1. Ni3(Se2O7)(SeO4)2 (space group C2/m), (100) surface: r2SCAN+U+rVV10 electron affinity (semilocal DFT) 6.05 eV, ionisation energy I at the semilocal level 9.00 eV
2. lithium dichromate(001) surface (space group Pnma, #62): r2SCAN+rVV10 (remark: about 0.4 eV less on a face of like energy) electron affinity (semilocal DFT) 5.50 eV, ionisation energy I at the semilocal level 8.48 eV
3. CuAlF6(110) surface (space group C2/m, #12): r2SCAN+rVV10 electron affinity (semilocal DFT) 9.13 eV, ionisation energy I at the semilocal level 10.51 eV
4. K2Ba3Hf2O5ClF5(100) surface (space group P4mm, #99): r2SCAN+rVV10 (remark: from the mean of two faces 0.6 eV apart; a learned potential puts a cut that couldn't be used 0.48 J/m² lower) electron affinity (semilocal DFT) 1.03 eV, ionisation energy I at the semilocal level 4.74 eV
5. Bi2Mn(TeO6)(SeO4)2(0001) surface (space group P-31c, #163): r2SCAN+rVV10 electron affinity (semilocal DFT) 7.38 eV
6. RbLiO (space group Pnma), (100) surface: r2SCAN electron affinity (semilocal DFT) -0.19 eV, ionisation energy I at the semilocal level 2.28 eV
7. Na2Th8(CN2)5N8(1015) surface (space group I4/mmm, #139): r2SCAN (remark: the crystal distorts in a learned potential) electron affinity (semilocal DFT) 2.15 eV, ionisation energy I at the semilocal level 3.78 eV
8. silicon(100) surface: r2SCAN+rVV10 electron affinity (semilocal DFT) 4.44 eV, ionisation energy I at the semilocal level 5.17 eV [expt.: electron affinity 3.83 eV ((100) face, angle-resolved UPS), ionisation energy 5.3 eV (diamond, single crystal, (100) face, clean 2x1 reconstructed surface)]
9. BaH2S4(100) surface (space group P21, #4): r2SCAN+rVV10 electron affinity (semilocal DFT) 3.27 eV, ionisation energy I at the semilocal level 4.92 eV
10. 8H-silicon carbide(11-20) surface: r2SCAN+rVV10 electron affinity (semilocal DFT) 4.08 eV, ionisation energy I at the semilocal level 6.18 eV [expt.: SiC (6H, P63mc): electron affinity 3.7 eV (300 K); SiC (cubic, F-43m): ionisation energy 7 eV (photoemission threshold)]
11. Nd3WO6(BO3) (space group P63, #173), (11-20)-oriented surface: r2SCAN (remark: 4f levels left out) electron affinity (semilocal DFT) 1.59 eV, ionisation energy I at the semilocal level 5.40 eV
12. Ba3W2O9(01-12) surface (space group R-3c, #167): r2SCAN electron affinity (semilocal DFT) 2.39 eV, ionisation energy I at the semilocal level 6.32 eV
13. RuVO2F6(100) surface (space group C2, #5): r2SCAN+rVV10 electron affinity (semilocal DFT) 7.79 eV, ionisation energy I at the semilocal level 8.60 eV
14. Na2InGaGe4N8 (space group P1), (010) surface: r2SCAN+rVV10 electron affinity (semilocal DFT) 3.23 eV, ionisation energy I at the semilocal level 5.14 eV
15. Ga(OH)2F(100) surface (space group P-1, #2): r2SCAN+rVV10 (remark: about 0.6 eV less on a face of like energy) electron affinity (semilocal DFT) 4.55 eV, ionisation energy I at the semilocal level 9.20 eV
16. Gd2ZrO5 (space group Cmcm), (110) surface: r2SCAN (remark: about 0.5 eV less on a face of like energy) electron affinity (semilocal DFT) 1.55 eV, ionisation energy I at the semilocal level 5.84 eV
17. B2 barium telluride(211) surface: r2SCAN+rVV10 (remark: about 0.3 eV less on a face of like energy) electron affinity (semilocal DFT) 2.84 eV, ionisation energy I at the semilocal level 3.95 eV [expt.: BaTe (cubic, Fm-3m): electron affinity 1.43 eV (298 K), ionisation energy 4.8 eV (298 K, photoelectric threshold)]
18. kyanite (Al2SiO5), (001)-oriented surface: r2SCAN+rVV10 (remark: about 0.7 eV less on a face of like energy) electron affinity (semilocal DFT) 1.50 eV, ionisation energy I at the semilocal level 8.14 eV
19. WMoS4(100) surface (space group Amm2, #38): r2SCAN+rVV10 electron affinity (semilocal DFT) 4.38 eV, ionisation energy I at the semilocal level 5.42 eV
20. Cd5Se4S (space group P3m1), (10-10) surface: r2SCAN+rVV10 electron affinity (semilocal DFT) 4.89 eV, ionisation energy I at the semilocal level 6.01 eV
21. Tb6IrI10(001) surface (space group P-1, #2): r2SCAN+rVV10 (remark: 4f levels left out) electron affinity (semilocal DFT) 4.02 eV, ionisation energy I at the semilocal level 4.15 eV
22. Ruddlesden–Popper SrDy2Al2O7(001) surface: r2SCAN (remark: 4f levels left out) electron affinity (semilocal DFT) 0.59 eV, ionisation energy I at the semilocal level 5.13 eV
23. CsNbSBr4 (space group C2), (100) surface: r2SCAN+rVV10 electron affinity (semilocal DFT) 5.06 eV, ionisation energy I at the semilocal level 6.99 eV
24. Ra2Ba2O(O2)3(101) surface (space group C2/m, #12): r2SCAN+rVV10 (remark: the crystal distorts in a learned potential) electron affinity (semilocal DFT) 1.33 eV, ionisation energy I at the semilocal level 4.33 eV
25. Cs3Li2CuSeS2(001) surface (space group Pmma, #51): r2SCAN+rVV10 electron affinity (semilocal DFT) 0.42 eV, ionisation energy I at the semilocal level 2.51 eV
26. NaLi2SF(100) surface (space group I4/mcm, #140): r2SCAN+rVV10 electron affinity (semilocal DFT) 0.01 eV, ionisation energy I at the semilocal level 4.30 eV
27. KLi2AgP2O7(001) surface (space group C2/c, #15): r2SCAN+rVV10 electron affinity (semilocal DFT) 1.81 eV, ionisation energy I at the semilocal level 5.56 eV
28. Ga2AlN3(010) surface (space group Imm2, #44): r2SCAN+rVV10 electron affinity (semilocal DFT) 3.31 eV, ionisation energy I at the semilocal level 6.27 eV
29. strontium selenite(210) surface (space group Pnma, #62): r2SCAN+rVV10 (remark: the crystal distorts in a learned potential) electron affinity (semilocal DFT) 1.77 eV, ionisation energy I at the semilocal level 6.37 eV
30. Ba2PbB6O12 (space group R-3), (0001) surface: r2SCAN electron affinity (semilocal DFT) 0.51 eV, ionisation energy I at the semilocal level 5.05 eV
31. LiScU2O4Cl8 (space group C2/m), (010) surface: r2SCAN+rVV10 electron affinity (semilocal DFT) 6.06 eV, ionisation energy I at the semilocal level 8.17 eV
32. Ba2AsF(111) surface (space group Pbca, #61): r2SCAN+rVV10 (remark: about 0.5 eV more on a face of like energy) electron affinity (semilocal DFT) 0.81 eV, ionisation energy I at the semilocal level 2.40 eV